Computed values

PtGeTe (space group Pca2<sub>1</sub>, #29) was studied in r2SCAN+D4, where its average volume per atom equals 20.7 Å3/atom.
SmVO4 (space group I41/a) was studied in DFT-r2SCAN, where its average volume per atom equals 12.4 Å3/atom. Experiment gives SmVO4 (I41/amd) a volume of 13.89 Å³/atom (diffraction).
CdBeSiO<sub>4</sub> (space group I-4, #82) was studied in DFT-r2SCAN, where its average volume per atom equals 11.3 Å3/atom.
Within r2SCAN+rVV10, ordered TlI<sub>1.5</sub>Br<sub>0.5</sub> (space group C2/m, #12) is found to have an average volume per atom of 37.2 Å3/atom.
Sc<sub>2</sub>PtAu (space group Fm-3m, #225) was studied in DFT-r2SCAN, where its average volume per atom equals 18.5 Å3/atom.
Within r2SCAN+rVV10, CsCu<sub>4</sub>Se<sub>3</sub> (space group P4/mmm, #123) is found to have an average volume per atom of 20.6 Å3/atom.
MgPd<sub>2</sub>Al (space group Fm-3m, #225) was studied in DFT-PBEsol, where its average volume per atom equals 14.7 Å3/atom.
NiCoO<sub>2</sub> (space group R-3m, #166) was studied in DFT-HSE06, where its average volume per atom equals 9.3 Å3/atom.
CaAlGe (space group P63/mmc) was studied in DFT-r2SCAN, where its average volume per atom equals 22.4 Å3/atom.
MgBeF<sub>4</sub> (space group Cmcm, #63) was studied in DFT-r2SCAN, where its average volume per atom equals 11.2 Å3/atom.
ZrNF (space group R-3m, #166) was studied in r2SCAN+D4, where its average volume per atom equals 13.2 Å3/atom.
NiAuZn (space group P4mm) was studied in DFT-r2SCAN, where its average volume per atom equals 13.7 Å3/atom.
Ca<sub>4</sub>In<sub>2</sub>N (space group Cmmm, #65) was studied in DFT-r2SCAN, where its average volume per atom equals 24.9 Å3/atom.
Li<sub>6</sub>Ba (space group P4/mmm, #123) was studied in DFT-r2SCAN, where its average volume per atom equals 27.9 Å3/atom.
Within DFT-r2SCAN, Ti<sub>3</sub>SnH (space group P4/mmm, #123) is found to have an average volume per atom of 14.5 Å3/atom.
Na<sub>3</sub>AuHg<sub>2</sub>Pb<sub>2</sub> (space group C2/m, #12) was studied in DFT-r2SCAN, where its average volume per atom equals 26.6 Å3/atom.
PbHgI4 (space group P1) was studied in r2SCAN+rVV10, where its average volume per atom equals 41.3 Å3/atom.
Sc<sub>3</sub>Se<sub>8</sub> (space group R-3, #148) was studied in DFT-r2SCAN, where its average volume per atom equals 25.1 Å3/atom.
In3P4H3 (space group P63mc) was studied in DFT-HSE06, where its average volume per atom equals 21.1 Å3/atom.
Within DFT-r2SCAN, NaBaTeF (space group P4/nmm, #129) is found to have an average volume per atom of 27.6 Å3/atom.
TiPN3 (space group Cc) was studied in DFT-r2SCAN, where its average volume per atom equals 13.3 Å3/atom.
Within r2SCAN+U, CoO(OH) (space group Pmn2<sub>1</sub>, #31) (spin-restricted) is found to have an average volume per atom of 6.8 Å3/atom. Measurements on CoO(OH) (P63/mmc) find a volume of 7.77 Å³/atom (diffraction).
Within DFT-r2SCAN, CsLiPb2Te3 (space group R3m) is found to have an average volume per atom of 36.6 Å3/atom.
Within DFT-PBEsol, CaHf2N3 (space group P63/mmc) is found to have an average volume per atom of 12.2 Å3/atom.
Ta3In (space group Pm-3n) was studied in DFT-r2SCAN, where its average volume per atom equals 18.6 Å3/atom.
Within DFT-r2SCAN, AgZnAlO<sub>3</sub> (space group R3m, #160) is found to have an average volume per atom of 11.3 Å3/atom.
Within r2SCAN+rVV10, Sr4Bi3 (space group I-43d) is found to have an average volume per atom of 36.8 Å3/atom. In the lab, it shows a volume of 36.81 Å³/atom (diffraction).
Within r2SCAN+D4, ordered W<sub>0.5</sub>Mo<sub>0.5</sub>AsTe (space group P6<sub>3</sub>mc, #186) (spin-restricted) is found to have an average volume per atom of 22.4 Å3/atom.
Within DFT-r2SCAN, Li12BaGe4 (space group Im-3) is found to have an average volume per atom of 26.0 Å3/atom.
Within r2SCAN+rVV10, Cs2NiTe4 (space group Cmcm) is found to have an average volume per atom of 40.0 Å3/atom.
CsBr<sub>2</sub>Cl (space group P2/m, #10) was studied in r2SCAN+rVV10, where its average volume per atom equals 36.4 Å3/atom.
Within DFT-PBEsol, Li3Ge (space group Fm-3m) is found to have an average volume per atom of 14.6 Å3/atom.